Compound	Symmetry	System	expt.	Method	Cell volume per atom [Å³/atom]
HfZrCo4	F-43m	(1,1) superlattice	-	DFT-LDA	12.6
Mn2AsP	P2_1/c	(2,2) superlattice	-	GGA-PBEsol	12.5
TaNbAsP	Pmm2	(4,4) superlattice	-	GGA-PBEsol	16.3
CoRhNi2Cu2	Pmm2	(2,2) superlattice	-	GGA-PBE	11.9
Si3GeSn2	Cm	-	-	revPBE	26.3
CdHgO2	P4/mmm	3 + 3 superlattice	CdHgO2 (C2/m): volume 15.04 Å³/atom (diffraction)	PET-OMat-S (machine-learned potential)	14.4
HfZrGeSiO8	I-4	(1,1) superlattice	-	GGA-PBE	10.3
Y2MnNiO6	P-3m1	(2,2) superlattice	-	DFT-LDA	11.6
Al2AsP	P-4m2	-	-	PET-MAD-S 1.6+D3(BJ) (machine-learned potential)	21.4
Zr2TaNbN4	Cm	(1,1) superlattice	-	AM05	11.1
B2 KCl	Pm-3m	-	KCl (Fm-3m): volume 31.08 Å³/atom (298 K, diffraction)	r²SCAN+D3(BJ)	26.0
tetragonal perovskite BaTiO3	-	-	volume 12.86 Å³/atom (diffraction)	revPBE	13.7
Cs2Na2TeS	P4mm	(1,1) superlattice	-	GGA-PBE	36.2
TiSnO4	P-421m	4 + 4 superlattice	-	rigid-ion Morse (force field)	11.2
wurtzite GaN	P63mc	-	volume 11.52 Å³/atom (diffraction)	MACE-MPA-0 (machine-learned potential)	11.7
AlFe2	Fd-3m	-	-	GGA-PBEsol	11.9